Computed values

crystal; symmetry; system; theory; result; measured
half-Heusler NiSbSc; -; -; PBEsol; "modulus of rigidity (Hill average) 72.72 GPa; aggregate Young's modulus Y (VRH) 180.2 GPa; single-crystal elastic constant C11 217.5 GPa; single-crystal elastic constant C12 63.68 GPa; single-crystal elastic constant C44 70.05 GPa; Poisson's ratio (Hill) 0.239"; -
ordered Ga₀.₅Al₀.₅N; No. 160; +1.6% biaxial strain in the (0001) plane; rev-vdW-DF2; conduction-band effective mass 0.21 m0; -
zinc-blende AlP; F-43m; at 4.5 GPa; PBEsol; "modulus of rigidity (Hill average) 45.40 GPa; aggregate Young's modulus Y (VRH) 119.0 GPa; single-crystal elastic constant C11 143.9 GPa; single-crystal elastic constant C12 84.98 GPa; single-crystal elastic constant C44 60.68 GPa"; -
CdSSe₂Zn₂; No. 119; on the lattice of MgZn2SSe2; HSE06@PBE; calculated energy band gap 2.21 eV; -
Mo2CGe; P-6m2; -; r2SCAN; "⟨ρλ⟩ (orientational average) 14.95 10⁻¹⁶ Ω m²; ρλ perpendicular to the c-axis 19.87 10⁻¹⁶ Ω m²; ρ0λ along c 9.998 10⁻¹⁶ Ω m²; Poisson's ratio (Hill) 0.254; longitudinal sound speed in the polycrystalline material 7.182 km/s; shear sound speed (polycrystalline) 4.126 km/s"; -
AlCo₂W; No. 123; -; SevenNet-0 (machine-learned potential); cell volume per atom 12.6 Å³ per atom; -
NaNGeO; R3m; -; revPBE; conduction-band effective mass 0.41 m0; -
InGa3As4; I-42m; -; r2SCAN; reciprocal of the direction-averaged inverse hole effective mass 0.094 m0; -
AlAsIn₂N₂; No. 119; -; PBEsol; minimum optical phonon frequency ω_min at the Γ point (imaginary modes negative) 59.92 1/cm; -
CaGa₂; No. 166; -; PBEsol; cell volume per atom 23.7 Å³ per atom; -
BeSO4; I-4; +2.4% biaxial strain in the (001) plane; HSE06@PBE; calculated energy band gap 8.94 eV; -
face-centered cubic Ir; -; at 7.5 GPa; optB88-vdW; cell volume per atom 14.2 Å³ per atom; Ir (Fm-3m) at ambient pressure: volume = 14.15 Å³/atom (diffraction)
tetragonal YC2; I4/mmm; at 12 GPa; r2SCAN; "ρλ perpendicular to the c-axis 11.50 10⁻¹⁶ Ω m²; ρ0λ along c 7.763 10⁻¹⁶ Ω m²"; -
tetragonal PtS; -; +1.5% uniaxial strain along [001]; GW (G0W0@PBE); calculated energy band gap 0.99 eV; PtS (tetragonal, B17, P42/mmc): band gap = 0.64 eV (polycrystal, thermal gap, p-type)
CHf; No. 225; on the lattice of TaC; LDA; calculated energy band gap 0.00 eV; -
AgBr₆Cs₂Y; No. 225; -; r2SCAN; cell volume per atom 35.7 Å³ per atom; -